zinc-blende CuO by r²SCAN => volume 11.2 Å³ per atom [experiment: CuO (C2/c): volume = 10.13 Å³/atom (diffraction)]
HfTiZr₂O₈ (space group Immm) by PET-OMAD-S (machine-learned potential) => volume 12.0 Å³ per atom
Sr2RuNbO6 (space group I4/m), -0.5% biaxial strain in the (001) plane by GGA-PBEsol => density of states within about 0.2 eV of the Fermi level 0.329 states/eV per atom, spin polarisation near the Fermi level -72.04 %, largest spin moment on one atom 0.731 μB, energy relative to the unstrained cell 0.679 meV/atom, mean in-plane stress, positive in tension -1.776 GPa
Ti₃Co₂Al₂ (space group C2/m), +1.5% biaxial strain in the (001) plane, other dimensions held by GGA-PBEsol => mean distance to the nearest neighbour 2.534 Å, shortest distance from Al to its first shell of neighbours 2.496 Å, longest distance from Al to its first shell of neighbours 3.236 Å
Bi₂Te₃ (space group R-3m) by r2SCAN+rVV10 => calculated smallest direct gap 0.451 eV [experiment: smallest direct gap = 0.18 eV]
TaNb4N5 (space group Amm2) by r²SCAN => lattice constant a 2.879 Å, lattice constant b 2.951 Å, lattice constant c 25.55 Å, density 9.525 g/cm³, mean distance to the nearest neighbour 2.225 Å, shortest distance from N to its first shell of neighbours 2.210 Å
Ga4TeSe3 (space group P3m1) by PET-OMAD-S+D3(BJ) (machine-learned potential) => shear modulus (Hill average) 21.69 GPa, Young's modulus (Hill average) 54.67 GPa, energy relative to the P-3m1 order with 17% unlike pairs -0.018 meV/atom, Poisson's ratio (Hill average) 0.260
SnSi₄C₅ (space group P3m1) by GGA-PBE => lattice constant a 3.197 Å, lattice constant c 13.16 Å, density 4.149 g/cm³, mean distance to the nearest neighbour 1.915 Å, shortest distance from C to its first shell of neighbours 1.856 Å, longest distance from C to its first shell of neighbours 2.064 Å
CdI2-type MgI₂, +1.6% biaxial strain in the (0001) plane by rVV10 => energy relative to the unstrained cell 2.994 meV/atom, mean in-plane stress, positive in tension 0.843 GPa
cubic perovskite BaZrO₃, started as Pm-3m by GGA-PBE => shear modulus (Hill average) 91.41 GPa, Young's modulus (Hill average) 227.6 GPa, elastic constant C11 288.4 GPa, elastic constant C12 78.87 GPa, elastic constant C44 83.44 GPa [experiment: shear modulus = 103 GPa, Young's modulus = 243 GPa]
InGa₂Al₃N₆ (space group Cm), -1.5% uniaxial strain along [100] by GGA-PBEsol => longest distance from Ga to its first shell of neighbours 1.967 Å, mean transverse strain 0.393 %
fcc Rh by revTPSS => elastic constant C44 219.9 GPa [experiment: C44 = 184 GPa (fcc, 300 K)]
PbCdSeTe (space group P3m1) by DFT-LDA => hole mass (harmonic mean over directions) 0.347 m_e
NbTi₃O₈ (space group C2/m), +1.2% uniaxial strain along [100] by revPBE (remark: doubtful) => density of states within about 0.4 eV of the Fermi level 0.362 states/eV per atom
WMoTe₄, freestanding sheet by revPBE => ionization potential 4.70 eV
TaTi₂C₂Si (space group P-6m2), +0.8% uniaxial strain along [11-20] by LAK => density of states within about 0.4 eV of the Fermi level 0.347 states/eV per atom
Cd₃Be₃SSe₅ (space group P3m1), -3% biaxial strain in the (0001) plane by HSE06@PBE => calculated band gap 1.40 eV
GaTe, freestanding sheet, +0.75% biaxial strain in its plane by r²SCAN => hole mass (harmonic mean over directions) 1.697 m_e, energy relative to the unstrained cell 0.891 meV/atom, mean in-plane stress, positive in tension 0.606 N/m
PbSe (space group Cmcm) by r2SCAN+rVV10 => density 8.364 g/cm³, mean distance to the nearest neighbour 2.808 Å, lattice constant a 4.277 Å, lattice constant b 11.99 Å, lattice constant c 4.431 Å, mean distance from the Se site to its 5 nearest neighbours 3.027 Å [experiment: PbSe (Fm-3m): density = 8.15 g/cm³ (300 K)]
HfNb3N4 (space group Pmm2) by PET-MAD-S 1.6 (machine-learned potential) (remark: without LO-TO splitting) => top optical phonon 679 cm⁻¹
willemite-II Si₃N₄ by PET-OMAD-S (machine-learned potential) => lowest optical phonon at the zone centre (negative if imaginary) 267.3 cm⁻¹
Zn₅S₃Se₂ (space group R3m), +4.5% shear strain between [11-20] and [1-100] by GGA-PBEsol => mean electron mass 0.14 electron masses
Zr₂CSn MAX phase (space group P6₃/mmc) by r²SCAN => elastic constant C33 254.8 GPa, elastic constant C44 96.10 GPa, Poisson's ratio (Hill average) 0.233, longitudinal speed of sound in a polycrystal 5.970 km/s, transverse speed of sound in a polycrystal 3.523 km/s, elastic Debye temperature 442.8 K
WSn3S8 (space group R-3m), -2.4% biaxial strain in the (0001) plane by GGA-PBE => density of states within about 0.4 eV of the Fermi level 0.391 states/eV per atom